Calculated properties

crystal	space group	system	expt.	functional	remark	calculated optical band gap [eV]
Zn2GeO4	R-3	geometry optimized with r2SCAN	band gap 4.68 eV	G0W0 and the Bethe-Salpeter equation, for the lowest exciton, which may be dark or indirect	-	4.50
Y3Fe5O12	Ia-3d	r2SCAN+U relaxed structure	band gap 3.0 eV	r2SCAN+U with independent particles and HSE06's gap, where absorption reaches 1 per μm	by direct transitions alone, 0.65 eV above the indirect gap	3.88
BiSbTeSe2	R3m	cell and ions relaxed in r2SCAN+rVV10	BiSbTeSe2 (alloy, R-3m): band gap 0.16 eV (300 K, onset of infrared transmittance)	r2SCAN+rVV10 with independent particles and G0W0's gap, where absorption reaches 1 per μm	-	0.93
CuInTe2	I-42d	on the r2SCAN+rVV10 structure	band gap 0.95 eV	r2SCAN+rVV10 with independent particles and HSE06's gap, where absorption reaches 1 per μm	-	1.05